{"compound": "InBi", "space_group": "P42/mnm", "method": "r2SCAN+rVV10", "cell volume per atom [Å3/atom]": 40.0, "experiment": "InBi (P4/nmm): volume = 29.88 Å³/atom (diffraction)"}
{"compound": "C18H10S2", "space_group": "P2_1/c, monoclinic", "method": "PET-OMAD-S+D3(BJ) (machine-learned potential)", "cell volume per atom [Å3/atom]": 9.8, "experiment": "volume = 10.55 Å³/atom (120 K, diffraction)"}
{"compound": "Sr3Fe2O4Br2", "space_group": "I4/mmm", "method": "PBEsol", "frequency of the lowest Γ-point optical mode (negative values denote imaginary frequencies) [1/cm]": 55.27}
{"compound": "Ba6SnO8", "space_group": "Fm-3m, cubic", "method": "PBEsol", "remark": "doubtful: two programs disagree under PBEsol", "elastic modulus C11 [GPa]": 136.4}
{"compound": "C6H18N8O6S2", "space_group": "P-1, triclinic", "method": "LDA", "computed smallest direct gap [eV]": 2.742}
{"compound": "Gd2Co2B3C", "space_group": "P1, triclinic", "system": "at 1.5 gigapascals", "method": "HSEsol", "computed band-gap energy [eV]": 0.00}
{"compound": "rhombohedral Bi2Se3", "space_group": "R-3m", "system": "+3% uniaxial strain along [1-100]", "method": "revM11", "computed smallest direct gap [eV]": 5.242, "experiment": "unstrained Bi2Se3 (quintuple-layer structure, R-3m): band gap = 0.3 eV (ARPES)"}
{"compound": "MgAgCd2Te4", "space_group": "Ama2, orthorhombic", "method": "vdW-DF-cx", "remark": "doubtful: it includes the strain energy of another functional's geometry", "formation energy from the elements [eV atom⁻¹]": -0.30}
{"compound": "BaAl2ZrO6", "space_group": "R32, rhombohedral", "system": "at 12 gigapascals", "method": "r2SCAN", "cell volume per atom [Å3/atom]": 10.2}
{"compound": "YAuSnS3", "space_group": "Cmcm, orthorhombic", "system": "(001) biaxial strain, ε = -0.75%", "method": "PBEsol", "computed smallest direct gap [eV]": 0.798}
{"compound": "ScMnCl5", "space_group": "C2/c, monoclinic", "method": "HISS", "magnetic moment [Bohr magnetons per atom]": 0.71}
{"compound": "Al2TiN3", "space_group": "Cmmm, orthorhombic", "system": "in the unit cell of Sc2TiN3", "method": "r2SCAN+SOC", "density of electronic states g(E) within roughly 0.4 eV on either side of the Fermi level [states/eV per atom]": 0.259}
{"compound": "Fe4IrMnSi2", "space_group": "P-4m2", "method": "PBEsol", "density of electronic states g(E) within roughly 0.2 eV on either side of the Fermi level [states/eV per atom]": 0.959, "electron spin polarization in an energy window around E_F [%]": 37.87, "largest atomic spin magnetic moment [μB]": 2.452, "m_L (most magnetic element) [μB]": 0.037}
{"compound": "Mn5Co6Si", "space_group": "Immm, orthorhombic", "system": "(001) biaxial strain, ε = +1.5%", "method": "MACE-MPA-0 (machine-learned potential)", "cell volume per atom [Å3/atom]": 11.8}
{"compound": "BaSiS3", "space_group": "C2/m, monoclinic", "system": "in the unit cell of BaSiSe3", "method": "HSE06", "computed smallest direct gap [eV]": 4.166, "orientationally averaged effective hole mass (harmonic average) [m0]": 1.784}
{"compound": "Co4CuSe8", "space_group": "F-43m, cubic", "method": "r2SCAN", "lattice parameter a [angstrom]": 9.877, "calculated density [g/cm³]": 6.418, "average nearest-neighbour interatomic distance [angstrom]": 2.342, "minimum distance from Se to its nearest neighbors [angstrom]": 2.335, "first-shell Se bond distance (max.) [angstrom]": 2.390}